| compound | space group | case | lab value | method | remark | result |
|---|---|---|---|---|---|---|
| BaTaN2 | No. 166 | - | - | hybrid DFT (HSE06) | without LO-TO splitting | highest-frequency Γ mode without LO–TO splitting 566 cm-1 |
| HfPt8 | No. 139 | - | - | SevenNet-0 (machine-learned potential) | without LO-TO splitting | highest-frequency Γ mode without LO–TO splitting 130 cm-1 |
| FeSb2 | No. 140 | - | FeSb2 (orthorhombic Pnnm): highest zone-centre phonon = 276.9 cm⁻¹ (single crystal, 5 K, infrared reflectance) | hybrid DFT (HSE06) | doubtful; without LO-TO splitting | highest-frequency Γ mode without LO–TO splitting 163 cm-1 |
| InGa | No. 63 | - | - | DFT (r2SCAN) | - | crystal density 6.844 g/cm3; average nearest-neighbor distance ⟨dNN⟩ 2.968 Å; lattice parameter a 3.101 Å; lattice constant b 16.69 Å; lattice parameter c 3.462 Å; avg. NN distance at the Ga site (12 neighbors) 3.072 Å |
| Sr2LaTaO6 | R-3 | - | - | hybrid DFT (HSE06) | - | lowest Γ-point phonon frequency excluding acoustic modes (imaginary reported as negative) 72.57 cm-1 |
| PtCuAl2 | Cmme | - | - | PET-MAD-S 1.6 (machine-learned potential) | without LO-TO splitting | highest-frequency Γ mode without LO–TO splitting 406 cm-1 |
| NiAs-type AuSn | - | -1% [0001] uniaxial strain | - | DFT (r2SCAN) | - | average DOS within approximately ±0.2 eV of the Fermi level 0.314 states/eV per atom; mean Fermi speed 12.09 10⁵ m/s |
| CdTe | No. 136 | - | CdTe (F-43m): volume = 34.01 Å³/atom (diffraction) | PET-MAD-S 1.6 (machine-learned potential) | - | volume per atom 37 Å3/atom |
| wurtzite ZnSe | P63mc | - | - | Stillinger-Weber (force field) | - | E − EZB 0.00 meV atom⁻¹ |
| Sn4PbSe5 | No. 87 | pressure: 8 GPa | - | SOGGA | without LO-TO splitting | highest-frequency Γ mode without LO–TO splitting 159 cm-1 |
| Sc2PSb | No. 123 | - | - | RPA@r2SCAN | doubtful: it includes the strain energy of another functional's geometry | E_form -1.2 eV/atom |
| Ta8NiSi3 | P422 | - | - | hybrid DFT (HSE06) | - | volume per atom 16 Å3/atom |
| zircon-type YVO4 | - | pressure: 3 GPa | YVO4 (zircon, I41/amd) at ambient pressure: band gap = 3.8 eV (single crystal, optical absorption and reflectance) | hybrid DFT (HSE06) | - | calculated energy band gap 4.5 eV |
| CaAu2AgZn2 | No. 164 | - | - | DFT (r2SCAN) | without LO-TO splitting | highest-frequency Γ mode without LO–TO splitting 186 cm-1 |
| RuRh2Pt | No. 119 | - | - | DFT-PBEsol | - | average DOS within approximately ±0.2 eV of the Fermi level 1.180 states/eV per atom; mean Fermi speed 4.482 10⁵ m/s; polycrystalline shear modulus in the Voigt-Reuss-Hill approximation 179.2 GPa; Hill Young's modulus EH 450.4 GPa; C11 489.6 GPa; C12 216.7 GPa |
| Mo3Rh2Pt | No. 123 | - | - | hybrid DFT (HSE06) | - | E_form -0.3 eV/atom |